Calculated properties

A 2D sheet of BrNNb was studied in RPBE, where its mean density of states in a window of roughly ±0.2 eV centred on EF equals 1.449 states/eV per atom.

CoGeRuSi (#25) (lattice parameters set to CoNiGeSi values) was studied in PBEsol, where its mean density of states in a window of roughly ±0.2 eV centred on EF equals 0.763 states/eV per atom, its average band velocity magnitude at EF equals 2.492 10⁵ m/s, its spin polarisation near the Fermi level equals -7.86 % and its maximum atom-resolved spin moment equals 0.575 μB.

Within PBE+D3(BJ), Mo2ReS6 (P3m1) is found to have a mean density of states in a window of roughly ±0.2 eV centred on EF of 0.385 states/eV per atom, a spin polarisation near the Fermi level of 19.45 % and a maximum atom-resolved spin moment of 0.403 μB.

Within LDA, CSi3 (P3m1) (+0.5% biaxial strain in the (0001) plane) is found to have a mean density of states in a window of roughly ±0.2 eV centred on EF of 0.167 states/eV per atom.

Al2Ge (#164) was studied in PBE, where its mean density of states in a window of roughly ±0.2 eV centred on EF equals 0.424 states/eV per atom.

Measurements on unstrained NbC (B1, Fm-3m) find a shear modulus of 188 GPa (300 K). Measurements on unstrained NbC (Fm-3m) find a Young's modulus of 455 GPa (nanoindentation). Measurements on unstrained NbC (rock salt, Fm-3m) find a C11 of 620 GPa (single crystal) and a C12 of 200 GPa (single crystal). NbC (Fm-3m) (on the lattice of HfC) was studied in PBE, where its mean density of states in a window of roughly ±0.2 eV centred on EF equals 0.426 states/eV per atom, its average band velocity magnitude at EF equals 7.239 10⁵ m/s, its isotropic shear modulus μ (Hill approximation) equals 147.6 GPa, its VRH Young's modulus equals 349.3 GPa, its elastic stiffness c11 equals 387.3 GPa and its elastic stiffness c12 equals 81.94 GPa.

Within LDA, Pd2Ge (P63/mmc) is found to have a mean density of states in a window of roughly ±0.2 eV centred on EF of 0.508 states/eV per atom.

Within PBEsol, CaNb2O6Sr (#44) is found to have a mean density of states in a window of roughly ±0.2 eV centred on EF of 0.283 states/eV per atom.